Q: What does r2SCAN meta-GGA give for Ge5Ni4Pt4Si3 in Cm?
A: The lattice constant a is 10.84 Å, the lattice constant b is 7.118 Å and the lattice constant c is 5.991 Å.

Task: estimate the DFT (PBEsol) result for In2GeTe6 in C2/c.
Answer: lattice constant a 14.33 Å, lattice constant b 13.38 Å, lattice constant c 8.200 Å, density 5.203 g/cm³, mean distance to the nearest neighbour 2.677 Å and β of the conventional cell 119.9 °

Task: estimate the HSE06 hybrid DFT result for a nitrogen atom occupying a phosphorus lattice site in GaHKP in P3m1 (site fraction 1/9).
Answer: lattice constant a 3.859 Å, lattice constant c 6.070 Å, mean distance from the doped site to its 3 nearest neighbours 1.979 Å and change in volume per atom -3.077 %

Task: estimate the HSE06 hybrid DFT result for AlBBaF2O3 in P-62c.
Answer: lattice constant a 4.889 Å and lattice constant c 9.481 Å
In experiments on AlBBaF2O3 (P-62c), a = 4.888, c = 9.403 Å (single crystal, 296 K, single-crystal X-ray diffraction).